Simulation summary

Task: estimate the HSE06 result for Cs<sub>3</sub>LuCl<sub>6</sub> in R-3c.
Answer: calculated direct band gap 6.49 eV, theoretical density 3.25 g/cm^3 and signed distance to the hull of all other phases (positive above) -19 meV per atom

Task: estimate the r2SCAN+rVV10 result for TlInI<sub>2</sub> in Pmma.
Answer: magnetization M 0.00 μB per atom

Q: What does AFQMC on cohesion (against r2SCAN) give for TlAgF<sub>6</sub> in P-1?
A: The auxiliary-field quantum Monte Carlo correction to the cohesive energy is -0.14 eV/atom.

Task: estimate the HSE06 result for ScAlO<sub>3</sub> in R3c.
Answer: calculated direct band gap 6.84 eV, theoretical density 4.08 g/cm^3 and signed distance to the hull of all other phases (positive above) 57 meV per atom
As measured, ScAlO3 (perovskite, Pnma) has a density of 4.28 g/cm³.

Task: estimate the PBE result for Ta2IrB6 in P-6m2.
Answer: formation enthalpy -0.45 eV/atom

Task: estimate the r2SCAN+rVV10 result for PtIBr in P-1.
Answer: formation enthalpy -0.17 eV/atom

Task: estimate the HSE06 with spin-orbit coupling result for Sb<sub>2</sub>Te<sub>2</sub>S in Pm.
Answer: HSE06+SOC band gap 0.73 eV, HSE06 spin-splitting energy ΔE at the VBM 97 meV, CB-edge spin splitting Δ<sub>c</sub> from HSE06 116 meV, valley splitting energy at the top of the valence band with the HSE06 hybrid functional 0.000 meV and HSE06+SOC band gap indirectness (E<sub>dir</sub> − E<sub>g</sub>) 0.05 eV

Q: What does r2SCAN give for Hf<sub>2</sub>TiCo<sub>3</sub>As<sub>3</sub> in P3m1?
A: The formation enthalpy is -0.82 eV/atom.

Task: estimate the r2SCAN+rVV10 result for Li<sub>2</sub>MnCl<sub>4</sub> in C2/m.
Answer: calculated direct band gap 3.56 eV

Task: estimate the r2SCAN+U+rVV10 result for Sr<sub>2</sub>FeO<sub>3</sub>Cl in P4/nmm.
Answer: maximum atomic magnetic moment μ<sub>max</sub> 3.76 μB, μ_0M_s 0.00 T and min(E<sub>non</sub>-FM) − E<sub>FM</sub> -191 meV per magnetic atom
Experiment gives it an ordered moment of 3.93 μB (for Fe, at 4 K, by neutron diffraction, on a powder).

Q: What does r2SCAN give for RbFeTi<sub>2</sub>O<sub>6</sub> in P2/m?
A: The formation enthalpy is -2.63 eV/atom.

Q: What does r2SCAN+rVV10 give for Mg(HSO<sub>4</sub>)<sub>2</sub>·H<sub>2</sub>O in C2/c?
A: The magnetization M is 0.00 μB per atom.

Task: estimate the r2SCAN+rVV10 result for Rb5Pd2Cl9 in I4/mmm.
Answer: mean atomic volume 29.1 Å^3/atom

Q: What does r2SCAN give for Sr<sub>2</sub>SiO<sub>3</sub>(CO<sub>3</sub>) in P2<sub>1</sub>?
A: The mean atomic volume is 13.6 Å^3/atom.

Task: estimate the r2SCAN result for the (112) surface of Ti2NbAl in I4/mmm.
Answer: γ<sub>surf</sub> 2.19 J/m^2

Q: What does r2SCAN give for CaMgN<sub>2</sub> in P6<sub>3</sub>/mmc?
A: The calculated bandgap energy is 0.46 eV.

Task: estimate the r2SCAN result for CaU<sub>4</sub>O<sub>13</sub> in P-1.
Answer: formation enthalpy -3.25 eV/atom

Q: What does an optimally tuned hybrid (PBE-based) give for CsNaTe in P4/nmm?
A: The optimally tuned short-range exact-exchange fraction is 44.9 % and the spatial spread of the Wannier orbital on which the hybrid functional is tuned is 3.51 Å².

Task: estimate the r2SCAN result for Nb2NiOs5 in I4/mmm.
Answer: formation enthalpy -0.10 eV/atom

Task: estimate the r2SCAN result for Mn<sub>4</sub>SeS<sub>3</sub> in Imm2.
Answer: theoretical density 4.63 g/cm^3, signed distance to the hull of all other phases (positive above) 35 meV per atom and crystal binding energy relative to isolated atoms 4.08 eV/atom

Task: estimate the r2SCAN+rVV10 result for Hf<sub>5</sub>CuTe<sub>2</sub> in I4/mcm.
Answer: magnetization M 0.00 μB per atom

Q: What does r2SCAN+U+rVV10 give for Rb<sub>3</sub>V<sub>2</sub>Br<sub>9</sub> in P6<sub>3</sub>/mmc?
A: The theoretical density is 4.15 g/cm^3 and the signed distance to the hull of all other phases (positive above) is -34 meV per atom.

Q: What does r2SCAN give for NiIn3 in P42/mnm?
A: The magnetization M is 0.00 μB per atom.

Task: estimate the r2SCAN result for Mn<sub>4</sub>Ni<sub>3</sub>Cu<sub>3</sub>Ge<sub>2</sub> in P-6m2.
Answer: maximum atomic magnetic moment μ<sub>max</sub> 4.00 μB, μ_0M_s 0.00 T, abs(P(E<sub>F</sub>)) 0.0 % and min(E<sub>non</sub>-FM) − E<sub>FM</sub> -78 meV per magnetic atom